Calculated properties

[r2SCAN+D4] perovskite TiYO3 in Pnma, no. 62: mean atomic volume = 11 A^3/atom; vs measured: volume = 11.55 Å³/atom (293 K, diffraction)
[r2SCAN+rVV10] monoclinic CuCdSe2O6 in P2_1/c, no. 14: calculated band gap = 1.7 eV
[BEEF-vdW] double perovskite WZnBa2O6: formation energy per atom = -2.5 eV atom⁻¹
[PBE0] α-W2LuKO8: calculated minimum direct band gap = 5.95 eV
[HSEsol] C14 Mn2Hf: mean atomic volume = 17 A^3/atom; vs measured: volume = 14.79 Å³/atom (diffraction)
[r2SCAN0] rutile ZnF2 in P42/mnm: elastic constant C33 = 218 GPa, elastic constant C44 = 41.3 GPa, elastic constant C66 = 91.4 GPa; vs measured: C33 = 192.2 GPa, C44 = 39.5 GPa, C66 = 80.7 GPa
[BEEF-vdW, with its ensemble's spread] zinc-blende ZnSe in F-43m: formation energy per atom = -0.7 eV atom⁻¹; vs measured: formation enthalpy = -163 kJ/mol (stilleite)
[AM05] Al: mean atomic volume = 16 A^3/atom; vs measured: volume = 16.60 Å³/atom (diffraction)
[r2SCAN meta-GGA] orthorhombic Al2BeO4 in Pnma, no. 62: modulus of elasticity in shear (isotropic) = 164 GPa, isotropic modulus of elasticity E = 399 GPa, ν (polycrystalline) = 0.219, elastic constant C11 = 446 GPa, elastic constant C12 = 126 GPa, elastic constant C13 = 109 GPa; vs measured: shear modulus = 160 GPa (chrysoberyl, single crystal, 298 K, isotropic average), Young's modulus = 470 GPa (chrysoberyl, single crystal, approximate value), Poisson's ratio = 0.3
[vdW-DF3-opt2] cubic Ti2SrBaO6 in Fm-3m, no. 225: cell length a = 7.900 Å
[LAK] tetragonal InBa3S4Cl in I4/mcm, no. 140: calculated minimum direct band gap = 3.58 eV
[vdW-DF2] hexagonal GaCr2C in P6_3/mmc, no. 194 (remark: in its own antiferromagnetic order): magnetic moment = 0.0 μB/atom